{"formula": "K₃Cd₂Cl₇", "sg": "I4/mmm", "xc": "r2SCAN meta-GGA", "mean atomic volume [Å³ per atom]": 29.0}
{"formula": "Ta2PtTi3", "sg": "R-3m", "xc": "PET-OMat-S (machine-learned potential)", "lowest optical phonon frequency at Γ (imaginary shown as negative) [1/cm]": 92.72}
{"formula": "BaCa₈As₆", "sg": "R-3", "xc": "WC", "calculated band gap [eV]": 1.27}
{"formula": "MgPb₄Se₅", "sg": "C2/m", "xc": "SevenNet-l3i5 (machine-learned potential)", "bulk elastic modulus [GPa]": 47}
{"formula": "CrMnAl", "sg": "I4mm", "xc": "DFT (PBEsol)", "enthalpy of formation [eV per atom]": -0.24}
{"formula": "chalcopyrite MgSiP2", "sg": "I-42d", "case": "+0.75% shear strain between [100] and [001]", "xc": "DSH", "calculated band gap [eV]": 2.20, "experimental value": "unstrained MgSiP2 (chalcopyrite, I-42d): band gap 2.34 eV (UV-vis-NIR transmittance)"}
{"formula": "SrFeCoSi₂", "sg": "I-4m2", "case": "+2.25% biaxial strain in the (001) plane", "xc": "r2SCAN meta-GGA", "mean atomic volume [Å³ per atom]": 17.1}
{"formula": "Sn₄Se₅S", "sg": "P2/m", "xc": "HSE12s", "calculated band gap [eV]": 0.00}
{"formula": "Y₂CuAl", "sg": "Fm-3m", "xc": "PET-OMat-S (machine-learned potential)", "polycrystalline P-wave velocity [km/s]": 4.539, "transverse elastic wave velocity in the polycrystal [km/s]": 2.398, "Debye temperature derived from elastic moduli [K]": 281.7}
{"formula": "MgZnGeSe₄", "sg": "I-4", "xc": "DFT-LDA", "mean atomic volume [Å³ per atom]": 24.4}
{"formula": "HfCoNiSi3", "sg": "R3m", "case": "+1% biaxial strain in the (0001) plane", "xc": "HSE06 hybrid DFT", "density of states within about 0.2 eV of the Fermi energy [states/eV per atom]": 0.263, "strain-induced change in total energy [meV/atom]": 2.568, "half-trace of the in-plane stress tensor (compression negative) [GPa]": 2.852}
{"formula": "CuHg₂AlSe₃S", "sg": "Cm", "xc": "r2SCAN meta-GGA", "mean atomic volume [Å³ per atom]": 24.4}
{"formula": "Ti₄Nb₄SeS₃", "sg": "I4mm", "xc": "r²SCAN+SOC", "density of states within about 0.4 eV of the Fermi energy [states/eV per atom]": 0.585}
{"formula": "In₂Al₂PAs₃", "sg": "R3m", "xc": "BEEF-vdW", "enthalpy of formation [eV per atom]": -0.33}
{"formula": "In₆P₃NSb₂", "sg": "P3m1", "xc": "HISS", "calculated band gap [eV]": 0.00}
{"formula": "MgPtPd₂", "sg": "P4/mmm", "xc": "HSE12s", "bulk elastic modulus [GPa]": 154}
{"formula": "TiTaCN", "sg": "R-3m", "xc": "HSE06 hybrid DFT", "remark": "doubtful: it includes the strain energy of another functional's geometry", "enthalpy of formation [eV per atom]": -1.18}
{"formula": "Ag₃HF₂", "sg": "P-3m1", "xc": "MS0", "mean atomic volume [Å³ per atom]": 13.0}
{"formula": "SnTa₂S₄Se₂", "sg": "C2/m", "xc": "rVV10", "bulk elastic modulus [GPa]": 40}
{"formula": "ZrTa", "sg": "P4/nmm", "xc": "SOGGA", "remark": "without LO-TO splitting", "highest-frequency Γ mode without LO–TO splitting [1/cm]": 188}
{"formula": "Sr5MgSe5S", "sg": "Cm", "xc": "DFT (PBEsol)", "calculated band gap [eV]": 2.13}
{"formula": "K₂RuBr₆", "sg": "Fm-3m", "xc": "SevenNet-l3i5 (machine-learned potential)", "mean atomic volume [Å³ per atom]": 32.5}
{"formula": "TaNbCo₃Cu", "sg": "R3m", "xc": "HSE06 hybrid DFT", "remark": "without LO-TO splitting", "highest-frequency Γ mode without LO–TO splitting [1/cm]": 412}
{"formula": "CaPbC₄N₄S₄", "sg": "C2", "xc": "r2SCAN meta-GGA", "enthalpy of formation [eV per atom]": -0.28}